Computed values

DFT-PBEsol run on Ga4AlInAs6 (P3m1, trigonal) finished: atomic volume = 23.6 Å3/atom
PBE+D3(BJ) run on MoS2 (Cm) finished: atomic volume = 17.2 Å3/atom; vs experimental value: MoS2 (R3m): volume = 17.73 Å³/atom (diffraction)
DFT-PBEsol run on Si3C (P-4m2) finished: atomic volume = 14.6 Å3/atom
PET-OMat-S (machine-learned potential) run on CoSi2 (P4/mmm, tetragonal) finished: atomic volume = 12.7 Å3/atom; vs experimental value: CoSi2 (Fm-3m): volume = 12.87 Å³/atom (diffraction)
DFT-PBEsol run on CoNi2Al3 (P21/m) finished: atomic volume = 11.6 Å3/atom
CHGNet 0.3.0 (machine-learned potential) run on LaMnSi (P4/nmm) finished: atomic volume = 20.6 Å3/atom
PET-OMat-S (machine-learned potential) run on Ni2Pd (P-3m1, trigonal) finished: atomic volume = 12.5 Å3/atom
DFT (LDA) run on SnZrBa2O6 (Fm-3m, cubic) finished: atomic volume = 14.1 Å3/atom
DFT (r2SCAN) run on ordered NiGe0.25Si0.75 (Pmm2, orthorhombic) finished: atomic volume = 11.8 Å3/atom
DFT (r2SCAN) run on WTiN2 (Imm2, orthorhombic) finished: atomic volume = 9.8 Å3/atom
DFT-PBE run on GaAlIn6P8 (P1, triclinic) finished: atomic volume = 24.9 Å3/atom
DFT-PBEsol run on WLi4O4 (I4/m, tetragonal) finished: atomic volume = 10.2 Å3/atom
SevenNet-l3i5 (machine-learned potential) run on Sc4O3Se3 (R32, rhombohedral) finished: atomic volume = 17.5 Å3/atom
DFT-PBEsol run on In3AsSb2 (I-4m2, tetragonal) finished: atomic volume = 32.5 Å3/atom
vdW-DF-cx run on CaY2Te4 (P2/m) finished: atomic volume = 33.4 Å3/atom
PBE+D3(BJ) run on Be2CdZnTe4 (Cm) finished: atomic volume = 26.1 Å3/atom
PET-MAD-S 1.6 (machine-learned potential) run on Ge5Si3C2 (Cm) finished: atomic volume = 16.9 Å3/atom
MACE-MPA-0 (machine-learned potential) run on Ba2PCl (R-3m, rhombohedral) finished: atomic volume = 35.8 Å3/atom; vs experimental value: volume = 35.15 Å³/atom (diffraction)
PET-MAD-S 1.6 (machine-learned potential) run on double perovskite WMgBa2O6 (Fm-3m, cubic) finished: atomic volume = 13.3 Å3/atom; vs experimental value: volume = 13.32 Å³/atom (diffraction)
DFT-PBE run on SnPbSTe (Pmmn, orthorhombic) finished: atomic volume = 29.9 Å3/atom
PBE+D3(BJ) run on ReSSe (R3m, rhombohedral) finished: atomic volume = 17.8 Å3/atom
DFT (LDA) run on Sn2MgBr6 (P-31m, trigonal) finished: atomic volume = 29.4 Å3/atom
SevenNet-l3i5 (machine-learned potential) run on CuCaP (P6_3/mmc, hexagonal) finished: atomic volume = 18.6 Å3/atom
rigid-ion Morse (force field) run on alpha-PbO2-type GeO2 finished: atomic volume = 9.3 Å3/atom; vs experimental value: GeO2 (P42/mnm): volume = 9.20 Å³/atom (diffraction)
r²SCAN+D3(BJ) run on VTiSi4 (Pm, monoclinic) finished: atomic volume = 13.2 Å3/atom
rigid-ion Morse (force field) run on tetragonal BaTiO3 (P4mm) (remark: doubtful) finished: atomic volume = 12.8 Å3/atom; vs experimental value: volume = 12.85 Å³/atom (diffraction)
DFT-PBEsol run on PbSnSi2S6 (R3, rhombohedral) finished: atomic volume = 26.4 Å3/atom
PET-MAD-S 1.6 (machine-learned potential) run on PtTe (R-3m, rhombohedral) finished: atomic volume = 23.6 Å3/atom; vs experimental value: volume = 22.65 Å³/atom (diffraction)
DFT-PBE run on PbSeO3 (P21/m) finished: atomic volume = 16.9 Å3/atom; vs experimental value: volume = 15.93 Å³/atom (diffraction)
r²SCAN+D3(BJ)-ATM run on C54 TiGe2 (Fddd) finished: atomic volume = 15.6 Å3/atom; vs experimental value: volume = 15.97 Å³/atom (diffraction)
DFT-PBEsol run on defect stannite Ga2ZnS4 finished: atomic volume = 20.5 Å3/atom
DFT-PBEsol run on η2-AlCu (C2/m) finished: atomic volume = 13.6 Å3/atom; vs experimental value: volume = 14.03 Å³/atom (diffraction)